Computed values

We ran HSE06 on monoclinic HgZn₃O₄ (space group #5) and found that its theoretical band gap is 2.32 eV.
Experimentally, TlInS2 (monoclinic layered, C2/c) has a band gap of 2.23 eV (300 K, optical measurements). We ran HSE06 on tetragonal TlInS₂ (space group #122) and found that its theoretical band gap is 2.84 eV.
When RuP2 (Pnnm) is measured, the optical gap is 1.0 eV (ceramic, 298 K, approximate, sintered, diffuse reflectance). When marcasite RuP₂ is calculated with HSE06, the theoretical band gap is 1.06 eV.
When orthorhombic NaN₃ (space group #59) is calculated with HSE06, the theoretical band gap is 5.67 eV.